When rhombohedral FeGe2As (R3m, No. 160) is calculated with DFT-r2SCAN, the calculated density is 5.12 g/cc, the energy relative to competing phases is 262 meV atom⁻¹, the cohesive energy (E_coh) is 3.62 eV per atom and the density of states at the Fermi level is 0.15 per eV per atom. When trigonal HfLaO (P3, No. 143) is calculated with DFT-r2SCAN, the formation energy from the elements is -2.0 eV per atom. When orthorhombic strontium metaplumbate is calculated with G0W0 with spin-orbit coupling, the calculated band gap E_g is 1.6 eV. As measured, it has a band gap of 1.76 eV (optical). When rhombohedral ScBiTe3 (R-3m, No. 166) is calculated with r²SCAN+rVV10, the calculated density is 6.46 g/cc and the cohesive energy (E_coh) is 3.67 eV per atom. We ran DFT-r2SCAN on rhombohedral WAlO3 (R-3, No. 148) and found that its formation energy from the elements is -2.4 eV per atom. We ran DFT-r2SCAN on KLi3Ti2F12 (R-3) and found that its volume per atom is 28 Å³ per atom. When rhombohedral AlMn2C (R-3m, No. 166) is calculated with DFT-r2SCAN, the lowest zone-centre optical mode frequency is 166 cm-1 and the highest zone-centre vibrational wavenumber excluding the longitudinal-optical (LO) shift is 629 cm-1. We ran the learned potential PET-MAD, at its own relaxed structure and not DFT's on orthorhombic Sn2Hf (Cmcm, No. 63) and found that its equilibrium volume predicted by a machine-learned interatomic potential is 22.65 Å³ per atom, its ML-potential energy of formation for structures optimised with the same potential is -0.220 eV per atom and its MLIP energy above competing phases (MLIP-relaxed structures) is 51 meV atom⁻¹. We ran G₀W₀@r²SCAN on rhombohedral silver indium disulfide (R-3m, No. 166) and found that its smallest direct energy gap from single-shot GW with r²SCAN orbitals and eigenvalues is 0.88 eV and its minimum direct gap minus fundamental gap from G0W0 on top of r2SCAN is 0.05 eV. Experimentally, AgInS2 (chalcopyrite, I-42d) has a band gap of 1.91 eV (300 K, direct, photoconductivity). When CuZnCoFeS4 (P2221) is calculated with r²SCAN+rVV10, the calculated density is 4.25 g/cc, the energy relative to competing phases is 19 meV atom⁻¹ and the cohesive energy (E_coh) is 4.12 eV per atom. When tetragonal Fe6H (P4/mmm, No. 123) is calculated with DFT-r2SCAN, the maximum on-site magnetic moment is 2.78 μ_B, the saturation magnetic polarisation J_s is 2.50 T, the Fermi-level spin polarization magnitude is 53 % and the magnetic energy difference ΔE = E_other − E_FM (lowest-energy other order) is 181 meV per magnetic atom. We ran r²SCAN+rVV10 on tetragonal zinc silicon diphosphide (P-4m2, No. 115) (spin polarization neglected) and found that its volume per atom is 19 Å³ per atom. When Ni4Ge3Si (P21/m) is calculated with DFT-r2SCAN, the formation energy from the elements is -0.3 eV per atom. We ran LDA+U, by the generalised Bloch theorem on rhombohedral InFeO3 (R3m, No. 160) and found that its spin-spiral wavelength λ (generalised Bloch theorem) is 10 Å. We ran DFT-r2SCAN on the (103) face of tetragonal Pd3Ni2 (I4/mmm, No. 139) and found that its vacuum work function is 4.6 eV. We ran DFT-r2SCAN on cubic SnRhFeTi (F-43m, No. 216) and found that its calculated density is 8.98 g/cc, its energy relative to competing phases is 45 meV atom⁻¹, its cohesive energy (E_coh) is 4.99 eV per atom and its density of states at the Fermi level is 0.34 per eV per atom. We ran DFT-r2SCAN on tetragonal LiBe4H27B6 (P42, No. 77) and found that its magnetic moment is 0.0 μB per atom. When tetragonal CuFeMn2N (P4/mmm, No. 123) is calculated with DFT-r2SCAN, the bulk elastic modulus is 151 GPa. When rhombohedral tricalcium borate (R-3c, No. 167) is calculated with PBE0, the magnetic moment is 0.0 μB per atom. We ran r²SCAN+rVV10 on MnZr3N5 (C2/m) and found that its calculated density is 6.39 g/cc, its energy relative to competing phases is 35 meV atom⁻¹, its cohesive energy (E_coh) is 6.61 eV per atom and its density of states at the Fermi level is 0.09 per eV per atom. We ran derived from diffusion Monte Carlo on cohesion (with LDA's fixed nodes) and from the RPA on formation and cohesion (on r²SCAN's orbitals) on alpha-quartz silicon(IV) oxide (P3221, No. 154) and found that its RPA underestimation of the cohesive energy is 0.33 eV per atom. When rhombohedral dialuminum triselenide (R-3c, No. 167) is calculated with derived from r²SCAN and from the RPA on formation and cohesion (on r²SCAN's orbitals), the RPA correction to the DFT formation energy is -0.09 eV per atom. When monoclinic Fe3Li5O8 (C2/m, No. 12) is calculated with r²SCAN+U, the calculated band gap E_g is 0.3 eV. We ran DFT-r2SCAN on monoclinic B5O3N3 (Cc, No. 9) and found that its formation energy from the elements is -1.9 eV per atom.